Computed values

Cu3PSSe3 (Cm) by PET-OMAD-S (machine-learned potential) => volume 19.1 Å³/atom
Ag3Sr (R-3m, rhombohedral) by r2SCAN+SOC => volume 25.0 Å³/atom
AlNiCoNb (F-43m, cubic), -1.5% biaxial strain parallel to (001) by PBEsol => volume 12.8 Å³/atom
CsNa5As2 (Immm) by WC => volume 32.7 Å³/atom
RuP (Immm, orthorhombic) by PBEsol => volume 13.4 Å³/atom
ordered Hf0.75Zr0.25Sb0.5As0.5 (P3m1, trigonal) by PBEsol => volume 21.3 Å³/atom
ZnLiPtPd (I4/mmm, tetragonal) by vdW-DF2 => volume 15.2 Å³/atom
L21 SnFe2Ti by HSEsol => volume 12.9 Å³/atom; vs lab value: volume 14.01 Å³/atom (diffraction)
ordered Cd0.2Zn0.8Te (R-3m, rhombohedral) by PET-OMAD-S (machine-learned potential) => volume 23.5 Å³/atom
AlPt (R-3m, rhombohedral) by r²SCAN => volume 14.8 Å³/atom
Sc4BSb2 (I4/mmm, tetragonal), -3% biaxial strain parallel to (100) by SevenNet-0 (machine-learned potential) => volume 20.9 Å³/atom
Al2CaS4 (I422, tetragonal), uniaxially strained by +0.8% along [100] by r²SCAN => volume 22.1 Å³/atom